First-principles data

When Ga2AlNAs2 (I-4m2) is calculated with PBE+D4 (remark: doubtful), the C44 is 52.94 GPa, the Poisson's ratio νH in the Hill approximation is 0.281, the empirically predicted hardness HV is 6.967 GPa, the speed of sound (longitudinal, polycrystalline) is 5.553 km s⁻¹, the aggregate shear-wave velocity VS is 3.064 km s⁻¹ and the Debye temperature ΘD from the average sound velocity is 383.7 K.

When In3Ga4As7 (R3m) (on the lattice of In3Ga4P7) is calculated with PBE, the calculated electronic band gap is 0.28 eV.

When Ga3Al2P3As2 (Imm2) is calculated with HSE06, the calculated Eg^dir is 2.225 eV.

When Ga2AlN3 (P3m1) (-2.4% uniaxial strain along [11-20]) is calculated with LDA, the length of lattice vector a is 3.130 angstrom, the length of lattice vector c is 15.31 angstrom, the density is 5.420 g/cm3, the average nearest-neighbour interatomic distance is 1.894 angstrom, the minimum first-shell distance around Ga is 1.906 angstrom and the maximum first-shell bond length around gallium is 1.938 angstrom.

We ran r2SCAN on AgBiO2 (R-3m) and found that its cell volume per atom is 15.4 Å^3/atom.

When C15 HfW2 (Fd-3m) is calculated with PET-OMat-S (machine-learned potential), the cell volume per atom is 18.4 Å^3/atom. Experiment gives it a volume of 18.23 Å³/atom (diffraction).

We ran PBE on one-dimensional long-period superstructure PdCu3 (P4/mmm) (shear strain of +5.4% between the [001] and [100] directions) and found that its calculated electronic band gap is 0.00 eV. In the lab, unstrained PdCu3 (Fm-3m) shows a band gap of 0 eV (a metal, no gap).

We ran LDA on CoNiSi4 (R-3m) (uniaxially strained by +2% along [11-20], zero transverse strain) and found that its D(E) averaged from about 0.4 eV below to about 0.4 eV above EF is 0.225 states/eV per atom.